DFT results

DFT (PBEsol) gives Ni_{Mn}⁰ in MnNi6Zn (space group #123) (32-atom supercell, referenced to the pure elements) a ΔE_f of 0.5 eV.
r2SCAN meta-GGA predicts that P_{Si} (site 3 of 5) in ordered Si0.5Ge0.5 (space group #25) (substitution level 1/16) has a substitution energy E_sub of 0.6 eV.
r2SCAN meta-GGA gives Ba4Bi2S (space group #139) a cell volume per atom of 45 Å³/atom.
DFT (PBEsol) gives Ni_{i}⁰ in NaNiO6I (space group #149) (27-atom supercell, referenced to the pure elements) a ΔE_f of -0.3 eV.
r2SCAN+D3(BJ) predicts that CdI2-type NiO2 has a lattice parameter along the a axis of 2.773 Å and a lattice parameter c of 4.394 Å.
PET-MAD-S 1.6 (machine-learned potential) gives the MgZr3(10-10) surface (space group #166) (9.1 Å slab) a surface energy per unit area of 1.5 J/m2.
SOGGA gives the Cs2SrMnBr6(10-10) surface (space group #164) (6.7 Å slab) a VBM depth below vacuum of 4.8 eV.
DFT (PBEsol) gives Ni_{Zn} in ZnGeO3 ilmenite (substitution level 1/8) a total magnetic moment per cell of 2 μ_B and a max. atomic spin moment m_s of 1.572 μ_B.
r2SCAN meta-GGA predicts that Cu substituting for Al in Ta2AlC MAX phase (space group P63/mmc) (1 in 8) has a near-Fermi-level density of states (DOS, window half-width ≈ 0.4 eV) of 0.323 states/eV per atom.
When GaTe (P63/mmc) is measured, the smallest direct gap is 1.45 eV (film, optical transmission). N12-SX predicts that Sn_{Te} in hexagonal GaTe (substitution level 1/16) has a computed widest gap in the density of states around E_F of 0.693 eV and a computed E_LUMO − E_HOMO of 0.693 eV.
HSE06 hybrid DFT gives the (001) surface of TaNi (space group P4/nmm) (17.3 Å film) a near-Fermi-level density of states (DOS, window half-width ≈ 0.2 eV) of 0.427 states/eV per atom.
r2SCAN meta-GGA gives a neutral Ge vacancy (site 2 of 3) in Ge5Si7 (space group P2) (48-atom cell) a computed widest gap in the density of states around E_F of 0.253 eV and a computed E_LUMO − E_HOMO of 0.000 eV.
r2SCAN+SOC gives Nb_{Sc} (next to 6 Ag, 2 Bi and 6 Sc) in Sc6Ag5Bi (space group #12) (substitution level 1/12) a near-Fermi-level density of states (DOS, window half-width ≈ 0.4 eV) of 0.804 states/eV per atom.
r2SCAN meta-GGA gives the Cu2HgGeS3Te(010) surface (space group #8) (7.9 Å slab) a computed E_gap of 1.5 eV.
SOGGA11 predicts that BaSr3Cu2As2O2 (space group Pm) has a cell volume per atom of 24 Å³/atom.
DFT (PBEsol) predicts that a neutral P vacancy (5-fold site) in Ca2GeP2 (space group Cmc21) (30-atom cell) has a computed E_LUMO − E_HOMO of 0.000 eV.
r2SCAN+SOC predicts that the (110) surface of Ir3Pt (space group P4/mmm) (5.8 Å film) has a computed E_gap of 0.0 eV.
As measured, undoped SrTa2O6 (orthorhombic, Pnma) has a band gap of 4.4 eV. DD-r2SCANH gives As_{O} (site 2 of 4) in alpha-SrTa2O6 (substitution level 1/24) (remark: doubtful) a computed widest gap in the density of states around E_F of 2.510 eV.
HSE06 hybrid DFT gives Ba3CaTe3Se (space group #38) a mean bond length at the Te site for 6-fold coordination of 3.420 Å.
HSE06 hybrid DFT predicts that LaAu2Ge2 (space group #139) has a near-Fermi-level density of states (DOS, window half-width ≈ 0.4 eV) of 0.224 states/eV per atom.
DFT (PBEsol) gives Zn_{Cd}⁰ (site 1 of 3) in MgCd3Zn2Se6 (space group #156) (48-atom supercell, referenced to the pure elements) a ΔE_f of -0.2 eV.
DFT (PBEsol) gives a (110)-oriented film of LaZrPd2 (thickness ≈ 7 Å, indices referred to the ordered cell, Lu substituted for the outermost La) a work function Φ of 3.6 eV.
vdW-DF-C09 predicts that the Sn5BiSe6(010) surface (space group #12) (6.2 Å slab) (remark: doubtful) has a near-Fermi-level density of states (DOS, window half-width ≈ 0.2 eV) of 0.259 states/eV per atom.
DFT (PBEsol) predicts that the (110) surface of RhPd4Ni4 (space group I4/mmm) (11.2 Å film) has a near-Fermi-level density of states (DOS, window half-width ≈ 0.2 eV) of 1.480 states/eV per atom and a max. atomic spin moment m_s of 0.918 μ_B.
DFT (PBEsol) gives LiRhSe2 (space group #164) a frequency of the lowest Γ-point optical mode (negative values denote imaginary frequencies) of 182.1 cm^-1.
r2SCAN+SOC gives Al_{Si} (next to 5 Ni and 4 Pt) in PtNi3Si2 (space group #99) (substitution level 1/8) (remark: doubtful: it includes the strain energy of another functional's geometry) a substitution energy E_sub of -0.1 eV.
BLYP gives Vac_{Al}⁰ in YSc3Al2N6 (space group #10) (24-atom supercell, referenced to the pure elements) (remark: doubtful: it includes the strain energy of another functional's geometry) a ΔE_f of 6.3 eV.
MS1 predicts that Zn substituting for Li in LiCa2NTe (space group P4/mmm) (1 in 6) (remark: doubtful: it includes the strain energy of another functional's geometry) has a substitution energy E_sub of 1.1 eV.
HSE03 predicts that the (100) surface of BaNiRuGe2 (space group I-4m2) (6.1 Å film) has a computed E_gap of 0.0 eV.
r2SCAN meta-GGA predicts that Nb_{Co} in L12 TaCo3 (substitution level 1/24) (remark: doubtful: a missing or small moment may come from starting with too little spin, or none) has a near-Fermi-level density of states (DOS, window half-width ≈ 0.4 eV) of 0.837 states/eV per atom.
r2SCAN meta-GGA predicts that Vac_{Sn}⁰ (site 1 of 5) in Sn5C3Ge2 (space group #156) (30-atom supercell, referenced to the pure elements) has a ΔE_f of 3.8 eV.
HSE06 hybrid DFT gives Mg4NbRh5 (space group #123) a computed E_gap of 0.0 eV.